Simulation summary

PBE gives OII-hafnia ((010) biaxial strain, ε = -2%) an elastic strain energy of 12.72 meV/atom and an average in-plane stress (tensile positive) of -10.10 GPa.
PBEsol gives Na2AgI3 [P-3m1] (+1.6% biaxial strain in the (0001) plane, other dimensions held) (remark: without LO-TO splitting) a highest-frequency Γ mode without LO–TO splitting of 175 cm^-1.
LAK gives Pb₄Ge₃Sn [Pmm2, no. 25] an enthalpy of formation of 0.1 eV per atom.
Stillinger-Weber (force field) gives Zn2STe [P3m1] (remark: without LO-TO splitting) a highest-frequency Γ mode without LO–TO splitting of 419 cm^-1.
PET-OMat-S (machine-learned potential) predicts that chalcopyrite zinc silicon arsenide has a lowest optical-branch frequency at the BZ center (negative for an imaginary mode) of 80.27 cm^-1.
r2SCAN gives ZrCuSn₂ [P4/nmm, no. 129] a D(E) averaged from about 0.2 eV below to about 0.2 eV above E_F of 0.459 states/eV per atom.
PBE predicts that InGaAl₄N₆ [P3m1, no. 156] ((0001) biaxial strain, ε = -0.75%) has an electron effective mass of 0.32 m₀.
HSE06+D3(BJ)-ATM gives HfZrTi2O8 [Pmm2] (+2.4% uniaxial strain along [001]) a calculated bandgap of 3.7 eV.
PBE predicts that In₂GaAlP₄ [P3m1, no. 156] has a bulk modulus K of 68 GPa.
PET-OMat-S (machine-learned potential) gives FeNiP₂Br₂ [Pm, no. 6] ((001) biaxial strain, ε = -3.6%) (remark: doubtful: it relaxed to a cell whose proportions differ from the given one's by over 8%) a V/N of 17 Å3/atom.
PBE gives SnGe₅N₈ [R3̄m, no. 166] (+2% strain applied along the [11̄00] axis) an orientationally averaged effective hole mass (harmonic average) of 0.831 m₀, an elastic strain energy of 4.476 meV/atom and a uniaxial tensile stress (negative in compression) of 6.723 GPa.
PBEsol predicts that Ti₃MoSi₈ [C222, no. 21] ((001) biaxial strain, ε = +0.5%) has a maximum first-shell Si–neighbour separation r_max of 3.197 angstrom and an ε_⊥ (normal to the (001) plane) of -0.169 %.
PBE+D3(BJ)+SOC gives PbHgTe₂ [P3m1, no. 156] (remark: doubtful: it includes the strain energy of another functional's geometry) an enthalpy of formation of -0.1 eV per atom.
PBEsol gives MgCl2 [P63/mmc] a Hill shear modulus of 10.81 GPa, a modulus of elasticity (Hill average) of 29.54 GPa, a C11 of 41.04 GPa, a C12 of 36.98 GPa and a C13 of 13.29 GPa.
PBEsol predicts that Al₂CS [R3m, no. 160] has a V/N of 15 Å3/atom.
PBE gives CsMo2O6 [Fd-3m] an enthalpy of formation of -2.0 eV per atom.
LDA predicts that SnSi₃C₄ [P4̄3m, no. 215] (-3.6% strain applied along the [111] axis) (remark: without LO-TO splitting) has a highest-frequency Γ mode without LO–TO splitting of 825 cm^-1.
PBEsol gives Sc₂PCl [Fmmm, no. 69] (pressurized to 3 GPa) a V/N of 18 Å3/atom.
PET-OMAD-S+D3(BJ) (machine-learned potential) predicts that indium monosulfide [P6₃/mmc, no. 194] has a V/N of 25 Å3/atom. Experiment gives InS (Pnnm) a volume of 23.29 Å³/atom (diffraction).
PBE+D3(BJ) gives MoNbS₂Se₂ [P3m1, no. 156] a D(E) averaged from about 0.2 eV below to about 0.2 eV above E_F of 0.466 states/eV per atom.
PBEsol gives CrFeB₄ [P6̄m2, no. 187] (+1% strain applied along the [11̄00] axis) a D(E) averaged from about 0.2 eV below to about 0.2 eV above E_F of 0.478 states/eV per atom, an elastic strain energy of 0.739 meV/atom and a uniaxial tensile stress (negative in compression) of 3.126 GPa.
PBEsol gives berlinite (aluminium phosphate) (remark: doubtful) an orientationally averaged effective hole mass (harmonic average) of 3.774 m₀.
PBEsol gives Bi₂TaS₃ [P3̄m1, no. 164] (pressurized to 1 GPa) (remark: doubtful) a total density of states (TDOS) at E_F of 0.620 states/eV per atom.
LDA predicts that CrMoN₂ [P3̄m1, no. 164] ((0001) biaxial strain, ε = +1.2%) (remark: doubtful) has a D(E) averaged from about 0.2 eV below to about 0.2 eV above E_F of 0.653 states/eV per atom, a mean carrier speed at the Fermi energy of 4.420 10⁵ m/s, an elastic strain energy of 5.886 meV/atom and an average in-plane stress (tensile positive) of 8.541 GPa.